Calculated properties

Q: What does r²SCAN+rVV10 give for Ir2MoO7 [P21/c]?
A: The volume is 11.1 Å³/atom.

Task: estimate the r²SCAN result for Sc2ZrO [Cmmm].
Answer: volume 17.6 Å³/atom

Q: What does r²SCAN+rVV10 give for BiNbSe4 [P3]?
A: The volume is 26.5 Å³/atom.

Task: estimate the r²SCAN+rVV10 result for Mg4Si2O7(OH)2 [Imm2].
Answer: volume 13.6 Å³/atom

Q: What does r²SCAN+rVV10 give for ordered ScSn0.5Si0.5Se3 [R3]?
A: The volume is 25.4 Å³/atom.

Task: estimate the r²SCAN+U result for NiTeO3 [R-3].
Answer: volume 15.2 Å³/atom

Task: estimate the r²SCAN result for Mn2Au3Si [P21/m].
Answer: volume 16.4 Å³/atom

Q: What does r²SCAN+rVV10 give for MnNb2S4 [P-3m1]?
A: The volume is 17.3 Å³/atom.

Q: What does r²SCAN give for Pd2ScO4 [I41/a]?
A: The volume is 10.8 Å³/atom.

Task: estimate the r²SCAN result for Ca4SnO5 [P2/m].
Answer: volume 14.7 Å³/atom

Task: estimate the r²SCAN result for ScNi4Si3 [Amm2].
Answer: volume 12.5 Å³/atom

Task: estimate the r²SCAN+rVV10 result for BiAlRuTe5 [C2/m].
Answer: volume 29.6 Å³/atom

Experiment gives TaCo3 (Pm-3m) a volume of 12.36 Å³/atom (diffraction).
Task: estimate the r²SCAN result for TaCo3 [P63/mmc].
Answer: volume 11.8 Å³/atom

Task: estimate the LDA result for MnTi2Ta17Nb4S16 [Pm].
Answer: volume 17.1 Å³/atom

Task: estimate the r²SCAN+rVV10 result for ScIn5S4 [Pnnm].
Answer: volume 26.1 Å³/atom

Task: estimate the r²SCAN result for Co3In [P4/nmm].
Answer: volume 14.1 Å³/atom

Q: What does r²SCAN+rVV10 give for Sr3(AsO4)2 [R-3m]?
A: The volume is 13.7 Å³/atom.

Q: What does r²SCAN+rVV10 give for Ti2O3(SO4) [C2/m]?
A: The volume is 13.3 Å³/atom.

Q: What does r²SCAN give for ordered Sr1.5Ca0.5RuH6 [P-4m2]?
A: The volume is 11.7 Å³/atom.

Task: estimate the r²SCAN+rVV10 result for Cr2Re4O16(O2)·12H2O [P-1].
Answer: volume 10.8 Å³/atom

Q: What does r²SCAN give for CrTiN [P4/nmm]?
A: The volume is 10.7 Å³/atom.

Task: estimate the r²SCAN result for FePtSi [Pnma].
Answer: volume 13.7 Å³/atom

Task: estimate the r²SCAN result for Li2Ti2NbN5 [C2/m] (spin polarization neglected).
Answer: volume 9.7 Å³/atom

Task: estimate the r²SCAN+rVV10 result for GeBN2Cl [P3].
Answer: volume 18.5 Å³/atom